Simulation summary

Crystal & Symmetry & System & Theory & Remark & Volume [Å³/atom] & experiment \\
\hline
CdHg$_{3}$MgSe$_{5}$ & Imm2 & external pressure of 3 GPa & PET-OMAD-S (machine-learned potential) & - & 26.6 & - \\
SnZn$_{4}$Se$_{5}$ & I4/mmm & - & r2SCAN meta-GGA & - & 20.5 & - \\
RuCoCu$_{2}$Al$_{2}$ & Fmm2 & - & HSE06 hybrid DFT & - & 13.4 & - \\
Mg2MnCdSeTe3 & Pm & - & HSE06 hybrid DFT & not the ground state & 32.0 & - \\
CuAgSb$_{2}$O$_{4}$ & P1 & - & HSE06 hybrid DFT & - & 17.1 & - \\
Sm$_{2}$ZnSi & P4/mmm & - & r2SCAN meta-GGA & - & 24.5 & - \\
VCrB$_{2}$ & P$\bar{1}$ & - & r2SCAN meta-GGA & - & 8.6 & - \\
Cr3Ge & Fm-3m & - & PET-OMat-S (machine-learned potential) & - & 12.8 & - \\
W2Ru & P-3m1 & - & r2SCAN meta-GGA & - & 15.3 & - \\
CB4Cl6O & R3m & at 1 GPa & r2SCAN+D3(BJ) & - & 19.7 & CB4Cl6O (R3m) at ambient pressure: volume 22.69 Å³/atom (292 K, diffraction) \\
HfMnCoPt & Pmmm & biaxial ε$_{∥}$ = -0.5%, (001) plane & MACE-MPA-0 (machine-learned potential) & - & 14.7 & - \\
Ca3AsClBr2 & P4/mmm & - & DFT-LDA & - & 26.8 & - \\